Calculations on CaInF$_{3}$ in R3m, rhombohedral with r²SCAN yield an elastic modulus c$_{11}$ of 82.6 GPa, an elastic modulus c$_{12}$ of 45.4 GPa, an elastic modulus c$_{13}$ of 29.0 GPa, an elastic modulus c$_{33}$ of 31.9 GPa, an elastic modulus c$_{44}$ of 23.5 GPa and an elastic modulus c$_{14}$ of 5.2 GPa. Calculations on BaYAgSe$_{2}$S in Cmcm, orthorhombic with r²SCAN and r²SCAN+rVV10 yield a largest ω$_{LO}$ among the polar modes of 279 cm^-1. With HSE, we obtain for Ga$_{2}$TeSe$_{2}$ in Cc, monoclinic an optical dielectric constant of 7.07, a refractive index (RI) of 2.66, a birefringence Δn of 0.098, a normal-incidence reflectivity from ε$_{∞}$ of 0.206 and a high-frequency polarizability α$_{∞}$ of 21.9 Å³ per formula unit. With r²SCAN, we obtain for BaCe2CoS5 in I4/mcm a net magnetic moment μ of 0.0 μB/atom. With r²SCAN, we obtain for LiAl(PO4)(OH) in P-1 (at 600 K) an a-axis lattice thermal conductivity of a single 100 nm grain of 4.1 W/(m·K), a b-axis κ$_{ph}$ within one 100 nm crystallite of 4.7 W/(m·K) and a lattice thermal conductivity κ$_{L}$ of an individual 100 nm crystallite along the c axis of 3.7 W/(m·K). With r²SCAN, we obtain for MgIrTaO$_{6}$ in P4$_{2}$nm, tetragonal (remark: without LO-TO splitting) a highest optical phonon frequency at Γ of 838 cm^-1. Experiment gives NdFeO3 (Pnma) an electronic permittivity of 5.36 (orthorhombic perovskite, single crystal, along a, 300 K, IR reflectivity above phonon frequencies) and a size of the birefringence of 0.08 (single crystal, at 0-2.0 THz, between a and c axes, negligible temperature dependence, THz time-domain spectroscopy). With HSE, we obtain for orthorhombic neodymium orthoferrite an optical dielectric constant of 5.13, a refractive index (RI) of 2.27, a birefringence Δn of 0.027, a normal-incidence reflectivity from ε$_{∞}$ of 0.150 and a high-frequency polarizability α$_{∞}$ of 8.26 Å³ per formula unit. Calculations on M'-terbium tantalate (T = 300 K) with r²SCAN yield a 50% thermal conductivity accumulation frequency of 64 cm^-1 and a 90% thermal conductivity accumulation frequency of 265 cm^-1. With r²SCAN, we obtain for BaYZn$_{3}$GaO$_{7}$ in P6$_{3}$mc, hexagonal (remark: has imaginary modes) a most negative phonon frequency of -70 cm^-1 and an ω$_{max}$ of 685 cm^-1. With PBEsol with spin–orbit coupling, we obtain for Sb2AsTe in R-3m an electron-phonon resistivity at 300 K of 19 μΩ-cm. With r²SCAN, we obtain for rhombohedral double perovskite Ba$_{2}$BiSbO$_{6}$ an optical dielectric constant of 4.90, an ε$_{ion}$ of 25.8, a refractive index (RI) of 2.21, a birefringence Δn of 0.031, a normal-incidence reflectivity from ε$_{∞}$ of 0.143 and a high-frequency polarizability α$_{∞}$ of 21.2 Å³ per formula unit. With r²SCAN with spin–orbit coupling, we obtain for ordered ZnTe$_{0.5}$Se$_{0.5}$ in I-42d, tetragonal an intrinsic a-axis thermopower at 900 K of -616 μV/K and an intrinsic Seebeck coefficient along the c axis at 900 K of -603 μV/K.